Calculated properties

When Al4PdLaGe2 (space group R-3m) is calculated with SevenNet-l3i5 (machine-learned potential), the volume is 21 Å³/atom.

When Al2Co2Ge (space group P-3m1) is calculated with TM, the volume is 13 Å³/atom.

We ran r²SCAN+SOC on AlW (space group P-1) and found that its volume is 15 Å³/atom.

When Ga4N3As (space group P3m1) is calculated with DFT-r2SCAN, the volume is 14 Å³/atom.

We ran EAM (force field) on AgAlTi2 (space group P4/mmm) and found that its volume is 18 Å³/atom.

We ran DFT-PBEsol on Ni5Mn (space group Cmmm) and found that its volume is 11 Å³/atom.

When AgCuN2C2O2 (space group C2/m) is calculated with r²SCAN+D3(BJ), the volume is 14 Å³/atom.

We ran PET-OMat-S (machine-learned potential) on beta-strontium carbodiimide (space group R-3m) and found that its volume is 18 Å³/atom. In the lab, it shows a volume of 17.12 Å³/atom (293 K, diffraction).

We ran r²SCAN+D3(BJ)-ATM on gallium monosulfide (space group R-3m) and found that its volume is 22 Å³/atom. Experiment gives GaS (P63/mmc) a volume of 21.57 Å³/atom (diffraction).

We ran MS0 on NbRb2CsSe3Te (space group Cm) and found that its volume is 41 Å³/atom.

When ordered In0.25Al0.75Sb0.25As0.75 (space group P3m1) (-1.5% isotropic strain within the (10-10) plane) is calculated with DFT-PBEsol, the volume is 25 Å³/atom.

We ran LAK on CaNaAt3 (space group P63/mmc) (under 2 GPa) and found that its volume is 44 Å³/atom.

When Zn3BeS2Se2 (space group Amm2) is calculated with DFT-PBEsol, the volume is 19 Å³/atom.

When ZnMg5S2Se2Te2 (space group P1) is calculated with DFT-r2SCAN, the volume is 27 Å³/atom.

When Zn6MoZr (space group P4/mmm) is calculated with DFT-r2SCAN, the volume is 15 Å³/atom.

When ordered Cs0.5Rb0.5BrF (space group I4mm) (under 4 GPa) is calculated with DFT (LDA), the volume is 24 Å³/atom.

When SnIn2AgAu2 (space group P-4m2) (-2.25% isotropic strain within the (001) plane) is calculated with rMS-RPBEl, the volume is 23 Å³/atom.

We ran PET-OMAD-S (machine-learned potential) on ordered Al0.25Ga0.75P0.5Sb0.5 (space group C2) (-2% isotropic strain within the (100) plane) and found that its volume is 23 Å³/atom.

We ran PET-OMat-S (machine-learned potential) on MgCd2SSe2 (space group P3m1) and found that its volume is 22 Å³/atom.

When Zr6NiGa2 (space group P-62m) (at 6 GPa) is calculated with WC, the volume is 18 Å³/atom.

When IrRu2 (space group P-6m2) is calculated with DFT-HSE06, the volume is 13 Å³/atom.

We ran AM05 on La3GeTe2 (space group P-3m1) and found that its volume is 32 Å³/atom.

We ran PET-OMat-S (machine-learned potential) on AlCo3V2 (space group P4/mmm) and found that its volume is 12 Å³/atom.

When ordered Y3Al0.5Ga0.5Se2 (space group C2/m) is calculated with DFT-HSE06, the volume is 25 Å³/atom.